First-principles data

When BaPbPCl (space group R3m) is calculated with hybrid DFT (HSE06), the theoretical minimum direct band gap is 1.935 eV. We ran mTASK on F₄La₂SrTe₂ (space group I4/mmm, no. 139) (ε_[001] = +2%, uniaxial) and found that its theoretical minimum direct band gap is 1.694 eV. When ordered BaSe₀.₈Te₀.₂ (space group I4/m, no. 87) is calculated with GW (G₀W₀@r²SCAN), the theoretical minimum direct band gap is 3.339 eV. We ran DFT-PBEsol on AsBGaP (space group R3m, no. 160) (under biaxial strain of +2.4% in the (0001) plane) and found that its theoretical minimum direct band gap is 0.923 eV. When RbIBr (space group Cm) (on the lattice of CsIBr) is calculated with HISS, the theoretical minimum direct band gap is 2.370 eV. We ran rSCAN on Br₅K₃Tl₂ (space group I4/mmm, no. 139) and found that its theoretical minimum direct band gap is 3.036 eV. We ran HSE06@PBE on Mg3CdF8 (space group Cmmm) (+3% biaxial strain in the (100) plane, other dimensions held) and found that its theoretical minimum direct band gap is 7.308 eV. When ordered Zr₀.₅Ti₀.₅O₂ (space group P2₁, no. 4) is calculated with DFT-PBEsol, the theoretical minimum direct band gap is 2.722 eV. Experiment gives Zr0.5Ti0.5O2 (alloy, Pbcn) a band gap of 3.65 eV (diffuse reflectance at room temperature). When Au₄S₆SeTe (space group P1, no. 1) is calculated with LAK, the theoretical minimum direct band gap is 1.437 eV. We ran DFT (r2SCAN) on AgH₃K (space group I4/mmm, no. 139) and found that its theoretical minimum direct band gap is 0.549 eV. When GaIn₇S₄Se₄ (space group P3m1, no. 156) (under biaxial strain of +3% in the (0001) plane) is calculated with B1WC, the theoretical minimum direct band gap is 0.824 eV. We ran HSE12 on MgNb₂O₆ (space group P3̄1m, no. 162) and found that its theoretical minimum direct band gap is 5.352 eV. In experiments on MgNb2O6 (Pbcn), the optical gap is 4.2 eV (single crystal, 15 K, optical absorption edge).